Calculated properties

Formula, Space group, System, Theory, Result, experiment
MgZr2N3Br, "P4/mmm, no. 123", same cell size and shape as MgZr2N3I, DFT (r2SCAN), elastic modulus C33 57.97 GPa; elastic modulus C44 25.14 GPa; Hill-averaged Poisson ratio 0.219; aggregate compressional wave velocity V_P 5.416 km/s; transverse elastic wave velocity in the polycrystal 3.250 km/s; θ_D from elastic constants 429.2 K, -
hexagonal CdSe, -, -, DFT (LDA), elastic modulus C33 90.55 GPa; elastic modulus C44 13.27 GPa; Hill-averaged Poisson ratio 0.376; aggregate compressional wave velocity V_P 3.674 km/s; transverse elastic wave velocity in the polycrystal 1.636 km/s; θ_D from elastic constants 182.4 K, "C33 = 81.7 GPa, C44 = 13.17 GPa (hexagonal, single crystal, constant electric field), Poisson's ratio = 0.37, longitudinal speed of sound = 3.57 km/s (single crystal, low temperature, resonant Brillouin scattering), transverse speed of sound = 1.622 km/s (polycrystal, 295 K, ultrasonic pulse-echo), Debye temperature = 181 K"
In2AlSb3, "P-3m1, no. 164", -, DFT (r2SCAN), elastic modulus C33 71.72 GPa; elastic modulus C44 31.34 GPa; Hill-averaged Poisson ratio 0.371; aggregate compressional wave velocity V_P 3.510 km/s; transverse elastic wave velocity in the polycrystal 1.590 km/s; θ_D from elastic constants 178.8 K, -
alpha-AgGaO2, -, -, DFT-PBEsol, elastic modulus C33 438.5 GPa; elastic modulus C44 16.01 GPa; Hill-averaged Poisson ratio 0.358, -
beta-InSe, -, -, PBE+D3(BJ), elastic modulus C33 36.37 GPa; elastic modulus C44 8.28 GPa; Hill-averaged Poisson ratio 0.278, -
ordered Ge0.5Si0.5C, "I-42d, no. 122", -, DFT-PBE, "elastic modulus C33 348.7 GPa; elastic modulus C44 211.2 GPa; Hill-averaged Poisson ratio 0.164; hardness (Vickers, empirical estimate) 25.09 GPa; aggregate compressional wave velocity V_P 9.504 km/s; transverse elastic wave velocity in the polycrystal 6.027 km/s", -
HfSnS4, "P-3m1, no. 164", same cell size and shape as HfSnSe4, rev-vdW-DF2, elastic modulus C33 2.11 GPa; elastic modulus C44 4.70 GPa; Hill-averaged Poisson ratio 0.104, -
beta-GaTe, -, -, DFT (LDA), elastic modulus C33 32.67 GPa; elastic modulus C44 9.45 GPa; Hill-averaged Poisson ratio 0.244, -
ordered Zr0.5Ti0.5Se2, "P-3m1, no. 164", -, DFT (LDA), elastic modulus C33 67.85 GPa; elastic modulus C44 20.09 GPa; Hill-averaged Poisson ratio 0.224, -
In2AlP2As, "P3m1, no. 156", same cell size and shape as In2GaP2As, DFT (r2SCAN), elastic modulus C33 140.4 GPa; elastic modulus C44 31.35 GPa; Hill-averaged Poisson ratio 0.280; aggregate compressional wave velocity V_P 5.204 km/s; transverse elastic wave velocity in the polycrystal 2.878 km/s; θ_D from elastic constants 327.5 K, -
ScTaO4, "I-4m2, no. 119", -, DFT-PBE, elastic modulus C33 184.2 GPa; elastic modulus C44 36.17 GPa; hole effective mass m_h* harmonically averaged over directions 1.922 m_0, -
ordered W0.75Mo0.25Se2, "P-6m2, no. 187", -, rVV10, elastic modulus C33 55.71 GPa; elastic modulus C44 14.29 GPa, -
NaLi5Bi2, P3m1, -, DFT (r2SCAN), elastic modulus C33 53.65 GPa; elastic modulus C44 13.24 GPa; Hill-averaged Poisson ratio 0.190; aggregate compressional wave velocity V_P 3.399 km/s; transverse elastic wave velocity in the polycrystal 2.102 km/s; θ_D from elastic constants 243.2 K, -
geikielite (MgTiO3), -, same cell size and shape as MgGeO3, DFT-PBEsol, elastic modulus C33 302.4 GPa; elastic modulus C44 93.32 GPa; Hill-averaged Poisson ratio 0.299; aggregate compressional wave velocity V_P 9.063 km/s; transverse elastic wave velocity in the polycrystal 4.849 km/s; θ_D from elastic constants 753.7 K, "unstrained MgTiO3 (R-3): Debye temperature = 687 K (from elastic constants, from the density and sound velocities measured by Liebermann); unstrained MgTiO3 (ilmenite structure, R-3): longitudinal speed of sound = 8.38 km/s (polycrystal), transverse speed of sound = 4.49 km/s (polycrystal)"
Al2AsSb, P-4m2, -, DFT-PBEsol, "elastic modulus C33 91.84 GPa; elastic modulus C44 42.20 GPa; Hill-averaged Poisson ratio 0.272; hardness (Vickers, empirical estimate) 5.010 GPa; aggregate compressional wave velocity V_P 5.145 km/s; transverse elastic wave velocity in the polycrystal 2.880 km/s", -
wurtzite AlAs, "P6_3mc, no. 186", -, DFT (LDA), "elastic modulus C33 154.9 GPa; elastic modulus C44 34.00 GPa; Hill-averaged Poisson ratio 0.265; hardness (Vickers, empirical estimate) 6.276 GPa; aggregate compressional wave velocity V_P 5.853 km/s; transverse elastic wave velocity in the polycrystal 3.311 km/s", "AlAs (F-43m): Poisson's ratio = 0.27, longitudinal speed of sound = 5.7 km/s (approximate, derived from GaAs/AlAs superlattice line frequencies with elastic model, along growth axis, Raman folded acoustic phonons); AlAs (zincblende, F-43m): Vickers hardness = 5 GPa"
ordered Cs0.5Rb0.5F, "P4/mmm, no. 123", -, DFT-PBE, elastic modulus C33 43.88 GPa; elastic modulus C44 8.85 GPa, -
GaAl2P3, "P3m1, no. 156", -, PBE+D3(BJ), elastic modulus C33 168.9 GPa; elastic modulus C44 44.39 GPa, -
ZrN, "P6_3/mmc, no. 194", -, DFT (r2SCAN), elastic modulus C33 547.7 GPa; elastic modulus C44 81.95 GPa; Hill-averaged Poisson ratio 0.276; aggregate compressional wave velocity V_P 7.642 km/s; transverse elastic wave velocity in the polycrystal 4.251 km/s; θ_D from elastic constants 606.3 K, "ZrN (Fm-3m): Poisson's ratio = 0.25, Debye temperature = 515 K (calorimetric, heat capacity)"
ordered Cd0.5Hg0.5Te, "P-4m2, no. 115", -, DFT (r2SCAN), elastic modulus C33 51.08 GPa; elastic modulus C44 19.98 GPa; Hill-averaged Poisson ratio 0.345; aggregate compressional wave velocity V_P 2.976 km/s; transverse elastic wave velocity in the polycrystal 1.449 km/s; θ_D from elastic constants 147.6 K, -
MoZrN2, "P-6m2, no. 187", -, DFT-PBEsol, elastic modulus C33 435.3 GPa; elastic modulus C44 149.6 GPa; Hill-averaged Poisson ratio 0.303; aggregate compressional wave velocity V_P 7.651 km/s; transverse elastic wave velocity in the polycrystal 4.070 km/s; θ_D from elastic constants 614.4 K, -
HfWN2, "P-6m2, no. 187", -, DFT (r2SCAN), elastic modulus C33 634.7 GPa; elastic modulus C44 194.5 GPa; Hill-averaged Poisson ratio 0.228; aggregate compressional wave velocity V_P 6.333 km/s; transverse elastic wave velocity in the polycrystal 3.758 km/s; θ_D from elastic constants 557.9 K, -
IrO2, P42/mnm, -, DFT-PBEsol, elastic modulus C33 666.9 GPa; elastic modulus C44 110.5 GPa; Hill-averaged Poisson ratio 0.347, -
ScAlN2, R-3m, on the lattice of InAlN2, DFT-PBEsol, elastic modulus C33 441.7 GPa; elastic modulus C44 97.77 GPa; Hill-averaged Poisson ratio 0.223; aggregate compressional wave velocity V_P 9.160 km/s; transverse elastic wave velocity in the polycrystal 5.468 km/s; θ_D from elastic constants 824.8 K, -